Simulation summary

With PBE+U, we obtain for NaMnZrF7 in #63 a lattice parameter a of 6.781 Å, a cell parameter along the b axis of 10.71 Å and a cell length c of 8.252 Å.
With DFT-PBEsol, we obtain for NbSi7C8 in P3m1 a lattice parameter a of 3.108 Å, a cell length c of 20.72 Å, a volumetric mass density of 3.696 g/cm3 and a mean distance to the closest neighbouring atom of 1.904 Å.
With DFT (LDA), we obtain for L11 NiCu in #166 (-0.8% [1-100] uniaxial strain) a lattice parameter a of 2.429 Å, a cell length c of 12.07 Å, a volumetric mass density of 9.823 g/cm3, a mean distance to the closest neighbouring atom of 2.429 Å, a minimum distance from Cu to its nearest neighbors of 2.429 Å and a longest Cu–neighbour distance in the first coordination sphere of 2.457 Å.
With DFT (r2SCAN), we obtain for Tl4Cl7 in #166 (pressurized to 4 GPa) a lattice parameter a of 6.947 Å, a cell length c of 42.19 Å, a volumetric mass density of 6.021 g/cm3, a mean distance to the closest neighbouring atom of 2.613 Å and an average Tl-site bond length (first coordination sphere) of 2.861 Å.
With DFT-PBEsol, we obtain for BaZrPt4 in F-43m a lattice parameter a of 7.676 Å, a volumetric mass density of 14.81 g/cm3 and a mean distance to the closest neighbouring atom of 2.865 Å.
With DFT-PBE, we obtain for Co5Ni3Al18 in #8 a lattice parameter a of 12.13 Å, a cell parameter along the b axis of 4.058 Å, a cell length c of 15.28 Å and a conventional unit cell angle β of 105.9 degrees.
Calculations on FePSe3 in R-3 (-2.4% biaxial strain in the (0001) plane) with PBE+D3(BJ) (remark: doubtful) yield a lattice parameter a of 6.012 Å, a cell length c of 17.78 Å, a volumetric mass density of 5.796 g/cm3, a mean distance to the closest neighbouring atom of 2.280 Å, a minimum distance from P to its nearest neighbors of 2.163 Å and a longest P–neighbour distance in the first coordination sphere of 2.289 Å.
With rev-vdW-DF2, we obtain for PtReSe4 in P3m1 (at 4.5 GPa) a lattice parameter a of 3.564 Å, a cell length c of 10.86 Å, a volumetric mass density of 9.691 g/cm3, a mean distance to the closest neighbouring atom of 2.513 Å, a minimum distance from Re to its nearest neighbors of 2.536 Å and a longest Re–neighbour distance in the first coordination sphere of 2.539 Å.
With DFT-PBEsol, we obtain for Ni2InSb in #31 a lattice parameter a of 3.837 Å, a cell parameter along the b axis of 6.102 Å, a cell length c of 5.485 Å, a volumetric mass density of 9.153 g/cm3, a mean distance to the closest neighbouring atom of 2.559 Å and a minimum distance from In to its nearest neighbors of 2.647 Å.
As measured, unstrained RbLaS2 (R-3m) has a = 4.296 Å (X-ray diffraction). Calculations on RbLaS2 in R-3m (-0.8% uniaxial strain along [0001]) with DFT-PBEsol yield a lattice parameter a of 4.274 Å, a cell length c of 22.45 Å, a volumetric mass density of 4.046 g/cm3, a mean distance to the closest neighbouring atom of 2.998 Å, a minimum distance from Rb to its nearest neighbors of 3.339 Å and a longest Rb–neighbour distance in the first coordination sphere of 3.339 Å.
With DFT-PBEsol, we obtain for PbPdCo2O4 in #10 a lattice parameter a of 4.874 Å, a cell parameter along the b axis of 2.915 Å, a cell length c of 6.551 Å, a volumetric mass density of 9.115 g/cm3, a mean distance to the closest neighbouring atom of 1.970 Å and a conventional unit cell angle β of 104.1 degrees.
With DFT-PBE, we obtain for Mg3Zn5O8 in #6 ((001) in-plane biaxial strain of +1%) a lattice parameter a of 5.638 Å, a cell parameter along the b axis of 6.645 Å, a cell length c of 5.527 Å, a volumetric mass density of 4.232 g/cm3, a mean distance to the closest neighbouring atom of 1.975 Å and a minimum distance from Mg to its nearest neighbors of 1.969 Å.
When LiPd (P-6m2) is measured, a = 2.767, c = 4.149 Å (diffraction). Calculations on LiPd in P-6m2 with DFT-PBEsol yield a lattice parameter a of 2.741 Å, a volumetric mass density of 6.982 g/cm3, a mean distance to the closest neighbouring atom of 2.607 Å, a minimum distance from Pd to its nearest neighbors of 2.607 Å and a longest Pd–neighbour distance in the first coordination sphere of 2.741 Å.
Calculations on HgZn3S4 in #156 with DFT (r2SCAN) yield a lattice parameter a of 3.879 Å, a cell length c of 12.92 Å, a volumetric mass density of 5.178 g/cm3 and a mean distance to the closest neighbouring atom of 2.355 Å.
Calculations on LiFe6Ga4 in #166 ((0001) in-plane biaxial strain of -4.5%) with DFT-PBEsol yield a lattice parameter a of 4.765 Å, a cell length c of 19.78 Å, a volumetric mass density of 7.953 g/cm3, a mean distance to the closest neighbouring atom of 2.389 Å, a minimum distance from Fe to its nearest neighbors of 2.334 Å and a longest Fe–neighbour distance in the first coordination sphere of 2.740 Å.
With DFT-PBEsol, we obtain for NaAgClBr in #160 ((0001) in-plane biaxial strain of -0.75%) a lattice parameter a of 4.026 Å, a cell length c of 19.30 Å, a volumetric mass density of 4.526 g/cm3, a mean distance to the closest neighbouring atom of 2.784 Å, a minimum distance from Na to its nearest neighbors of 2.784 Å and a longest Na–neighbour distance in the first coordination sphere of 2.954 Å.
With DFT-PBE, we obtain for WReO6 in P4/mmm (at 9 GPa) a lattice parameter a of 3.769 Å, a cell length c of 7.542 Å, a volumetric mass density of 7.223 g/cm3, a mean distance to the closest neighbouring atom of 1.878 Å, a minimum distance from Re to its nearest neighbors of 1.866 Å and a longest Re–neighbour distance in the first coordination sphere of 1.885 Å.
Calculations on zinc-blende SiGe in #216 with DFT-PBEsol yield a lattice parameter a of 5.541 Å, a volumetric mass density of 3.933 g/cm3 and a mean distance to the closest neighbouring atom of 2.399 Å.
Calculations on WSeTe in #186 with PBE+D3(BJ) yield a lattice parameter a of 3.388 Å, a cell length c of 13.23 Å, a volumetric mass density of 9.858 g/cm3 and a mean distance to the closest neighbouring atom of 2.604 Å.
With DFT-PBEsol, we obtain for Na2MgSe2 in #72 (+1.2% [001] uniaxial strain) a lattice parameter a of 7.009 Å, a cell parameter along the b axis of 11.29 Å, a cell length c of 6.377 Å, a volumetric mass density of 3.004 g/cm3, a mean distance to the closest neighbouring atom of 2.684 Å and a minimum distance from Se to its nearest neighbors of 2.570 Å.
With rev-vdW-DF2, we obtain for WMo3S2Te6 in #187 a lattice parameter a of 3.440 Å, a cell length c of 27.29 Å, a volumetric mass density of 7.731 g/cm3 and a mean distance to the closest neighbouring atom of 2.635 Å.
In experiments on ErS (Fm-3m), a = 5.442 Å (diffraction) and the density is 8.38 g/cm³. Calculations on rock-salt erbium monosulfide with DFT-PBE (remark: not the ground state) yield a lattice parameter a of 5.570 Å, a volumetric mass density of 7.661 g/cm3, a mean distance to the closest neighbouring atom of 2.785 Å, a minimum distance from S to its nearest neighbors of 2.785 Å and a longest S–neighbour distance in the first coordination sphere of 2.785 Å.
With DFT-PBEsol, we obtain for TaW3 in Fm-3m a lattice parameter a of 6.360 Å, a volumetric mass density of 18.91 g/cm3 and a mean distance to the closest neighbouring atom of 2.754 Å.
In the lab, BN (P63/mmc) shows a = 2.5, c = 6.66 Å (hexagonal, 298 K) and a density of 2.27 g/cm³ (hexagonal, ceramic, sintered). Calculations on h-boron nitride with r²SCAN+rVV10 yield a lattice parameter a of 2.501 Å, a cell length c of 6.532 Å, a volumetric mass density of 2.329 g/cm3 and a mean distance to the closest neighbouring atom of 1.444 Å.